## ScInGaN3 in Cm, #8, -1.6% biaxial strain in the (100) plane
PET-OMAD-S (machine-learned potential) results
average volume per atom: 13.4 Å³/atom

## cubic barium titanate, +1.5% uniaxial strain along [110]
rigid-ion Morse (force field) results
average volume per atom: 12.9 Å³/atom
experimental value: unstrained BaTiO3 (Pm-3m): volume = 13.14 Å³/atom (298 K, diffraction)

## Ge2SbAuTe5 in P3m1, #156, +1% biaxial strain in the (0001) plane
rev-vdW-DF2 results
average volume per atom: 27.8 Å³/atom

## PbNdZnTaO6 in F-43m, #216
B3LYP results
net spin moment: 0.30 μB per atom

## kyanite (Al2SiO5) in P-1, at 3 GPa
PET-OMAD-S (machine-learned potential) results
average volume per atom: 9.1 Å³/atom
experimental value: Al2SiO5 (P-1) at ambient pressure: volume = 9.19 Å³/atom (diffraction)

## GaBP2 in P3m1, #156, -1% uniaxial strain along [0001]
SCAN results
elastic strain energy: 1.668 meV per atom
uniaxial stress (+ tensile, − compressive): -3.182 GPa

## ReMoWO9 in P3m1, #156
rSCAN results
average volume per atom: 13.5 Å³/atom

## CoPdSi2 in P21, -2.4% uniaxial strain along [100]
LDA results
electronic density of states near the Fermi level (within about 0.2 eV): 0.406 states/eV per atom
elastic strain energy: 3.823 meV per atom
uniaxial stress (+ tensile, − compressive): -4.387 GPa

## GeSi2 in P-3m1, #164, +3.6% biaxial strain in the (0001) plane
PBE results
remark: without LO-TO splitting
top zone-centre optical mode: 469 cm⁻¹

## WNbS2Se2 in P-6m2, #187
MACE-MPA-0 (machine-learned potential) results
remark: doubtful: it includes the strain energy of another functional's geometry
E_form: -0.76 eV per atom

## RhCd2 in P4/mmm, #123
WC results
average volume per atom: 20.4 Å³/atom

## SrAl2ZrO6 in P4/mmm, at 2 GPa
PBEsol results
calculated E_gap: 1.75 eV